Formula & Space group & Case & Functional & Result & measured \\
\hline
zinc-blende gallium phosphide & - & (110) surface, 5.8 Å slab & PBE+D3(BJ) & valence band maximum below the vacuum level 5.38 eV & ionisation energy 5.98 eV (single crystal, (110) face, 1x1 surface) \\
rhombohedral Sb$_2$Se$_2$Te & R3m, #160 & $\mathrm{Bi_{Te}}$ defect, +3% biaxial strain in the (0001) plane, 1/7 doping & r2SCAN+rVV10 & calculated max. energy gap near E$_F$ 0.239 eV; calculated energy of the lowest unoccupied state relative to the highest occupied state 0.000 eV & - \\
orthorhombic SnGeSi$_2$O$_8$ & Cmm2, #35 & $\mathrm{H_{O}}$ defect (next to 1 Ge, 1 Si and 1 Sn), dopant: H, 12.5% & GGA-PBEsol & calculated max. energy gap near E$_F$ 1.347 eV; calculated energy of the lowest unoccupied state relative to the highest occupied state 0.000 eV & - \\
HfMoSe4 & P-3m1 & Sb substituting for Se (site 2 of 4), 4.17% Sb & DFT-LDA & density of states within about 0.4 eV of the Fermi energy 0.308 states/eV per atom & - \\
rhombohedral AgCu & R$\bar{3}$m, #166 & (11$\bar{2}$0) surface, 6.9 Å slab & WC & density of states within about 0.2 eV of the Fermi energy 0.321 states/eV per atom & - \\
platinum(II) sulfide & - & slab cut parallel to the (101) plane, ≈9-Å-thick layer & GGA-PBEsol & lattice parameter a 3.475 Å; b lattice parameter 7.001 Å; average nearest-neighbour interatomic distance 2.261 Å; vertical distance between the top and bottom atoms 7.371 Å & - \\
monoclinic In$_2$GaAlN$_4$ & Pm, #6 & - & GGA-PBEsol & V/N 13.0 Å³/atom & - \\
2H-silver & - & $\mathrm{In_{Ag}}$ defect, dopant: In, 6.25% & r2SCAN+D3(BJ) & density of states within about 0.4 eV of the Fermi energy 0.249 states/eV per atom & - \\
wurtzite BP & P63mc & (11-20) surface, 11.2 Å film & HSE06@PBE & calculated lowest direct bandgap 2.252 eV & BP (F-43m): smallest direct gap 4.25 eV (film, photo- and electroreflectance) \\
trigonal Cd$_3$S$_2$Te & P$\bar{3}$m1, #164 & (11$\bar{2}$0) surface, 6.0 Å slab & GGA-PBE & work function φ 4.93 eV & - \\
L12 Ag$_3$Au & Pm$\bar{3}$m, #221 & - & DFT-LDA & density of states within about 0.4 eV of the Fermi energy 0.284 states/eV per atom & - \\
hexagonal tungsten disulfide & P6$_3$/mmc, #194 & isolated sheet, 1L & DFT-LDA & valence band maximum below the vacuum level 5.94 eV & WS2 (R3m): ionisation energy 5.74 eV (film, 1 layer) \\
Cd5ZnS5Se & P2 & Sb substituting for S (site 2 of 3), 1 in 10 & GGA-PBEsol & calculated energy of the lowest unoccupied state relative to the highest occupied state 0.000 eV & - \\
orthorhombic TaVO$_5$ & Pmm2, #25 & - & r²SCAN & lattice parameter a 3.719 Å; b lattice parameter 12.41 Å; c 3.931 Å & - \\
AlB2-type niobium diboride & - & $\mathrm{Mo_{Nb}}$ defect, 1 out of 8 & AM05 & energy of substitution 1.32 eV & - \\
orthorhombic AuCuSn$_8$ & C222, #21 & (100) surface, 9.7 Å slab & GGA-PBEsol & density of states within about 0.2 eV of the Fermi energy 0.492 states/eV per atom & - \\